Computed values

PBEsol+D3(BJ) gives the (100) surface of Ca2Au2Pb [P4/mbm] (4.0 Å film) a work function of 3.33 eV.

PBE+D3(BJ) predicts that 3R-WS$_2$ [R3m, #160] has a lattice constant a of 3.156 Å, a lattice constant c of 18.10 Å, a density of 7.910 g/cm³, a mean distance to the nearest neighbour of 2.408 Å and a mean spacing of the layers of 6.034 Å. Experimentally, it has a = 3.16, c = 18.45 Å (3R) and a density of 7.73 g/cm³ (3R).

PBE+D3(BJ) gives Sn on the Bi site (Sn$_\text{Bi}$) (5-fold site) in β-BiI [C2/m, #12] (1-in-12 replacement) (remark: doubtful) a net spin moment of the cell of 0.496 μB and a largest spin moment on one atom of 0.093 μB.

AM05 gives A15 Mo$_3$Al a density of states within about 0.4 eV of the Fermi level of 0.439 states/eV per atom.

MACE-MPA-0 (machine-learned potential) predicts that a neutral Pt-on-Ni antisite (site 3 of 3) in PtNi3Si4 [Pm] (32-atom cell, from the pure elements) has a defect formation energy of -0.18 eV.

HSE06@PBE predicts that the (11-20) surface of Sr2OS [R-3m] (7.9 Å film) has a calculated band gap of 3.19 eV.

DFT (PBE) gives the (11-20) surface of Si2CGe [R3m] (5.2 Å film) a work function of 4.78 eV.

rev-vdW-DF2 gives a (100) slab of Nb1 P1 [I4$_1$md, #109] (5.0-Å-thick slab) (remark: doubtful: it includes the strain energy of another functional's geometry) a surface energy of 2.95 J/m2.

DFT (PBEsol) predicts that La substituting for Y in YRh2 [Fd-3m] (12.5% La) has a density of states within about 0.4 eV of the Fermi level of 0.701 states/eV per atom.

DFT (PBEsol) predicts that a (11$\bar{2}$0) slab of Pb3 S1 Se4 Sn2 [R3m, #160] (4.2-Å-thick slab) has an ionization energy of 4.67 eV.

EAM (force field) gives Ag1 Cu1 Ti2 [P4mm, #99] (remark: doubtful: it relaxed to a cell whose proportions differ from the given one's by over 8%) a shear modulus (Hill average) of 28.42 GPa, a Young's modulus (Hill average) of 77.66 GPa, an elastic constant C11 of 106.0 GPa, an elastic constant C12 of 84.93 GPa, an elastic constant C13 of 97.30 GPa and an elastic constant C33 of 115.5 GPa.

r2SCAN+D4 gives an ultrathin sheet of Ga1 S2 Tl1 [P3m1, #156] (4-layer slab) (remark: doubtful) a work function of 6.87 eV.

HSE06@PBE predicts that the (010) surface of GeSiO4 [Pc] (14.1 Å film) has an ionization energy of 9.40 eV.

DFT (PBE) gives NaLi7HfO6 [P1] an energy of formation of -2.16 eV/atom.

DFT (PBE) gives Ni [Fm-3m] a density of states within about 0.4 eV of the Fermi level of 1.533 states/eV per atom, a spin polarisation near the Fermi level of -70.79 % and a largest spin moment on one atom of 0.648 μB. Experimentally, it has an ordered moment of 0.6 μB (for Ni, reduced to saturation at 0 K).

DFT (r2SCAN) gives Ge substituting for As (next to 3 Al and 1 Ga) in GaAlAs2 [Pmn21] (1 in 16) a lattice constant a of 4.019 Å, a lattice constant b of 8.028 Å, a lattice constant c of 5.674 Å, a mean distance from the doped site to its 4 nearest neighbours of 2.435 Å and a change in volume per atom of 0.256 %.

DFT (PBEsol) predicts that L12 LaSn$_3$ [Pm$\bar{3}$m, #221] has a density of states within about 0.4 eV of the Fermi level of 0.559 states/eV per atom.

DFT (PBEsol) gives In on the W site (In$_\text{W}$) in a sheet of Se1 Te1 W1 (1-in-12 replacement) a calculated widest gap near the Fermi level of 0.410 eV and a calculated gap between filled and empty levels of 0.000 eV.

r2SCAN+D3(BJ) predicts that a neutral Mo-on-W antisite (Mo$_\text{W}$) (next to 6 S) in Mo2 S7 Te1 W2 [P3m1, #156] (simulation box of 36 atoms) has a calculated gap between filled and empty levels of 0.049 eV.

DFT (r2SCAN) predicts that a (110) slab of ordered Hf$_{0.5}$Ti$_{0.5}$N [P4/mmm, #123] (4.3-Å-thick slab) (remark: doubtful: it includes the strain energy of another functional's geometry) has a surface energy of 1.50 J/m2.

PET-OMAD-S (machine-learned potential) predicts that a (11$\bar{2}$0) slab of P1 Ta1 [P$\bar{6}$m2, #187] (6.6-Å-thick slab) has a surface energy of 2.57 J/m2.

LDA (VWN) predicts that Ca1 Ir1 O3 [Cmcm, #63] has a net moment of 0.00 μB/atom. As measured, Ca1 Ir1 O3 (Cmcm) has a saturation moment per atom of 0.008 μB (polycrystal, 5 K, SQUID magnetometry).

PBE+D3(BJ) predicts that Ag2 Sr1 [Imma, #74] has a density of states within about 0.2 eV of the Fermi level of 0.357 states/eV per atom.

DFT (PBE) predicts that a (001) slab of Fe [Fm$\bar{3}$m, #225] (13.6-Å-thick slab) (remark: doubtful) has a density of states within about 0.2 eV of the Fermi level of 1.872 states/eV per atom.

DFT (PBEsol) gives Mn1 Ta2 V3 [R$\bar{3}$m, #166] a density of states within about 0.4 eV of the Fermi level of 0.604 states/eV per atom.

MACE-MPA-0 (machine-learned potential) gives a neutral Pt vacancy (V$_\text{Pt}$) in Al3 Cu1 Ni1 Pt1 [P4mm, #99] (vs. pure elements, 24 atoms/cell) a defect formation energy of 1.64 eV.

SevenNet-l3i5 (machine-learned potential) gives a neutral Ge vacancy (V$_\text{Ge}$) in beta-Ge$_3$N$_4$ [P6$_3$/m, #176] (28-atom host supercell, N-rich regime) a defect formation energy of 8.93 eV.

DFT (r2SCAN) gives the (010) surface of KCNS [Pbcm] (9.9 Å film) an electron affinity of 1.47 eV.

DFT (PBEsol) gives a (11$\bar{2}$0) slab of Pb2 W1 [P6$_2$22, #180] (10.2-Å-thick slab) (remark: doubtful: it includes the strain energy of another functional's geometry) a surface energy of -0.12 J/m2.

DFT (PBE) gives a neutral W vacancy (V$_\text{W}$) (site 3 of 3) in Hf1 N2 W1 [P3, #143] (simulation box of 36 atoms) a mean outward shift of the defect site's first shell of neighbours of 0.109 Å and a largest shift of a host atom of 0.152 Å.

PBE+D3(BJ) gives S1 Se1 Ti1 [P$\bar{3}$m1, #164] a lattice constant a of 3.412 Å and a lattice constant c of 11.40 Å.

DFT (PBEsol) gives the (110) surface of Ru2FePb [Fm-3m] (6.6 Å film) a calculated band gap of 0.00 eV.